First-principles data

vacancy-ordered double perovskite Cl₆HfRb₂ in Fm3̄m by SevenNet-0 (machine-learned potential) -> mean atomic volume 31 Å^3/atom
alpha-BeBr₂ by PBE+D3(BJ) -> mean atomic volume 26 Å^3/atom [observed: volume = 26.77 Å³/atom (diffraction)]
Hf₂Si in I4/mcm by MACE-MPA-0 (machine-learned potential) -> mean atomic volume 19 Å^3/atom
W2SSe3 in C2/m by rev-vdW-DF2 -> mean atomic volume 20 Å^3/atom
Ni₂RuSi₆ in Immm by PET-OMat-S (machine-learned potential) -> mean atomic volume 14 Å^3/atom
Ge₂MnNi₂ in Cmcm by PET-OMat-S (machine-learned potential) -> mean atomic volume 14 Å^3/atom
half-Heusler NiSiTi by DFT-PBE -> mean atomic volume 14 Å^3/atom [observed: NiSiTi (Pnma): volume = 13.19 Å³/atom (diffraction)]
KSe₂V in C2/c by optB88-vdW -> mean atomic volume 28 Å^3/atom